rhombohedral calcium indium sulfide in R-3m, no. 166 by r2SCAN+rVV10 => net moment 0.0 μB per atom
rhombohedral LiHoO2 in R-3m, no. 166 by DFT-r2SCAN => energy of formation -3.1 eV per atom
hexagonal MnBeGe in P63/mmc, no. 194 by DFT-r2SCAN => net moment 0.0 μB per atom
hexagonal SmRhSn in P-62m, no. 189 by DFT-r2SCAN (remark: 4f moments left out) => net moment 0.0 μB per atom
C5H7S2Cl in C2/c by r2SCAN+D4 => net moment 0.0 μB per atom
orthorhombic Ti3AgN in Cmcm, no. 63 by DFT-r2SCAN => energy of formation -0.8 eV per atom
VSCl in P-3m1 by r2SCAN+rVV10 => density 3.27 g/cm³, energy above competing phases 68 meV/atom, cohesive energy 4.49 eV/atom
full-Heusler MnCo2As, double counting: fixed, kelvin: 600 by PBEsol+DMFT at 600 K with a fixed double counting, paramagnetic => paramagnet's gap by DMFT 0.0 eV, paramagnet's largest lasting local moment along one axis by DMFT 3.5 μB, largest instantaneous local moment along one axis by DMFT 3.65 μB
rhombohedral InAlO3 in R3m, no. 160 by DFT-r2SCAN => energy of formation -2.5 eV per atom
trigonal CsY2AsS2 in P-3m1, no. 164 by DFT-HSE06 => calculated band gap 1.3 eV
tetragonal ThCo2Si2 in I4/mmm, no. 139 by DFT-PBE => net moment 0.2 μB per atom
orthorhombic Cs4Pb2Sn7 in Imm2, no. 44 by DFT-r2SCAN => energy of formation -0.3 eV per atom
Sr3Au2Zn2As4 in P-3m1 by DFT-r2SCAN => density 6.85 g/cm³, energy above competing phases 20 meV/atom, cohesive energy 3.35 eV/atom, states at Fermi level 0.03 per eV per atom
ICl in P21/c by r2SCAN+D4 => volume 35 Å³ per atom [experiment: volume 35.72 Å³/atom (diffraction)]
tetragonal potassium hexachlorohafnate(IV) in I4/m, no. 87 by HSEsol => calculated least direct gap 5.56 eV, density 3.10 g/cm³, energy above competing phases 7 meV/atom
Mn2ThSiF4 in Cm by r2SCAN+U => energy of formation -2.3 eV per atom
monoclinic Mo(OH)3·H2O in Pc, no. 7 by r2SCAN+U+rVV10 => net moment 0.0 μB per atom
orthorhombic LaFeO3 in Pnma by PBE+U => energy of formation -2.8 eV per atom [experiment: formation enthalpy -1351 kJ/mol (compiled experimental thermochemistry)]
ZrMnSn in P4/nmm by DFT-r2SCAN => net moment 1.2 μB per atom
tetragonal Cs3Rb2Br2Cl3 in I4/mmm, no. 139 by r2SCAN+rVV10 => volume 34 Å³ per atom
LiZnPO4 in R3 by DFT-r2SCAN => calculated band gap 4.9 eV
rhombohedral CsOsCl6 in R-3, no. 148 by DFT-HSE06 => energy of formation -1.0 eV per atom
trigonal FeCo3AlSi in P3m1, no. 156 by DFT-r2SCAN => density 7.22 g/cm³, energy above competing phases 9 meV/atom, cohesive energy 4.97 eV/atom, states at Fermi level 0.20 per eV per atom
hexagonal Pd2In in P63/mmc, no. 194 by DFT-r2SCAN => net moment 0.0 μB per atom
BaMnS4 in I-42d by DFT-r2SCAN => net moment 0.0 μB per atom
SrLaZnTaO6 in F-43m by DFT-HSE06 => calculated band gap 4.9 eV
tetragonal Ti2Pd2In in P4/mbm, no. 127 by DFT-r2SCAN => volume 17 Å³ per atom
orthorhombic calcium dioxide in Pna21, no. 33 by DD-r2SCANH => excess of the least direct gap over the band gap by DD-r2SCANH 0.04 eV
cubic GdCrF6 in Fm-3m, no. 225 by DFT-PBE => energy of formation -3.3 eV per atom
hexagonal K2ThF6 in P-62m, no. 189 by DFT-r2SCAN => density 4.95 g/cm³, energy above competing phases -28 meV/atom, cohesive energy 5.33 eV/atom [experiment: density 4910 kg/m³, or 4.91 g/cm³ (hexagonal)]
tetragonal BaMn2Ge2 in I4/mmm, no. 139 by DFT-r2SCAN => energy of formation -0.5 eV per atom
rhombohedral lead metastannate in R3c, no. 161 by DFT-r2SCAN => energy of formation -1.6 eV per atom